Calculated properties

hexagonal GdHAt<sub>2</sub> (P6<sub>3</sub>/mmc, #194) | HSE06 | theoretical least direct gap 3.39 eV | theoretical band gap with spin-orbit coupling 2.45 eV
monoclinic NaTlCuBr<sub>3</sub> (P2<sub>1</sub>/m, #11) | HSE06 | theoretical least direct gap 3.46 eV | theoretical band gap with spin-orbit coupling 3.33 eV | theoretical least direct gap with spin-orbit coupling 3.33 eV
YAgF4 (I41md) | HSE06 | theoretical least direct gap 4.26 eV | theoretical band gap with spin-orbit coupling 4.21 eV
orthorhombic YBi<sub>2</sub>TaO<sub>7</sub> (Imma, #74) | HSE06 | theoretical least direct gap 3.52 eV | theoretical band gap with spin-orbit coupling 2.74 eV | theoretical least direct gap with spin-orbit coupling 2.90 eV
Rb4SrCl6 (R-3c) | HSE06 | theoretical least direct gap 6.40 eV | theoretical band gap with spin-orbit coupling 6.36 eV
hexagonal TlGdS<sub>2</sub> (P6<sub>3</sub>/mmc, #194) | r²SCAN+rVV10 | theoretical least direct gap 1.90 eV | theoretical band gap with spin-orbit coupling 1.53 eV
monoclinic Ca<sub>3</sub>Co<sub>2</sub>O<sub>6</sub> (C2/c, #15) | HSE06 | theoretical least direct gap 2.67 eV [lab value: Ca3Co2O6 (R-3c): band gap = 1.35 eV (film, UV-visible absorption)]
Tl2SrPuCl8 (P-1) | r²SCAN+U | theoretical least direct gap 0.88 eV | theoretical band gap with spin-orbit coupling 1.06 eV